Computed values

* MgF2·5H2O (Pbcn): r²SCAN+D3 calculated band gap 6.31 eV
* Cs2NaFeCl6 double perovskite (Fm-3m): DFT (PBE) calculated band gap 0.87 eV [expt.: band gap = 2.07 eV]